First-principles data

Crystal, Symmetry, System, lab value, Theory, "Calculated direct gap E_g,dir [eV]"
LaSi2TaO8, I-4m2, -, -, GGA-PBEsol, 3.161
hafnium diselenide (HfSe2), -, 2D sheet, -, HSE, 2.237
Al6P4AsSb, Cm, -, -, PBE0, 2.189
rock-salt barium telluride, -, -, -, PBE0@PBE, 3.410
tetragonal bismuth oxyiodide, -, -, "smallest direct gap = 1.94 eV (298 K, optical absorption)", LDA, 1.682
Rb2CaZnF6 (rubidium calcium zinc fluoride), P4/mmm, -, -, HSE06@PBE, 8.058
cubic strontium titanate, Pm-3m, -1.5% uniaxial strain parallel to [111], "unstrained SrTiO3 (cubic perovskite, Pm-3m): smallest direct gap = 3.75 eV", GW (G₀W₀@PBE), 3.623
cinnabar-type cadmium telluride, -, lattice parameters set to HgTe values, "unstrained CdTe (sphalerite, F-43m): band gap = 1.5 eV (at Γ)", HSE06@PBE, 0.929
fluorite cadmium fluoride, Fm-3m, "uniaxial strain ∥ [110]: -4.5%, transverse dimensions constant", unstrained CdF2 (Fm-3m): smallest direct gap = 8.7 eV, PBEsol+SOC, 3.317
Sb4STe5, Pm, -, -, r²SCAN+D4, 0.320
alpha-LiH2N, I-4, -, -, GGA-PBEsol, 3.449
2H-tin disulfide, -, -1% uniaxial strain parallel to [1-100], "unstrained SnS2 (CdI2 type (C6), P-3m1): smallest direct gap = 2.88 eV (direct transition, optical absorption)", GW (G₀W₀@PBE), 2.697
Cs3Cl2I, P-6m2, -, -, RPBE, 3.958
MgZn3S4, P3m1, -, "Zn0.75Mg0.25S (alloy, P63mc): band gap = 3.95 eV (film, 300 K, optical transmission)", r²SCAN+D3(BJ), 2.931
MgHgZnTe3, Cm, on the lattice of CdHgZnTe3, -, r²SCAN, 1.191
Na2H2SbCl, Pm, -, -, GGA-PBE, 0.715
SnGeSi2O8, P1, (001)-plane biaxial strain: +1.2%, -, HSE06@PBE, 5.052
Na5AuO2S, P4/mmm, "biaxially strained by -2.4% in the (001) plane, cell otherwise fixed", -, PBE+D3, 2.276
Ruddlesden-Popper strontium orthostannate, I4/mmm, (100)-plane biaxial strain: +2%, "unstrained Sr2SnO4 (Cmce): optical gap = 4.6 eV (roughly, at an unstated temperature, by optical absorption)", GGA-PBEsol, 2.979
In2AlSb3 (indium aluminum antimonide), P3m1, -2% uniaxial strain parallel to [11-20], -, GGA-PBEsol, 0.281
LaYAl2O6 (lanthanum yttrium aluminum oxide), R32, "biaxially strained by +2% in the (0001) plane, cell otherwise fixed", -, GGA-PBE, 4.531
Ga3AlO6 (gallium aluminum oxide), Cm, at 12 GPa, "Al0.5Ga1.5O3 (alloy, monoclinic beta, C2/m): band gap = 5.15 eV (film, XPS energy loss onset)", rVV10, 3.178
Ge3Si3N8, C2, +1.2% uniaxial strain along [001], -, PBE+D3(BJ), 3.296
Ga5AlN6, P3m1, "+2.4% biaxial strain in the (0001) plane, other dimensions held", -, HSE06@PBE, 3.107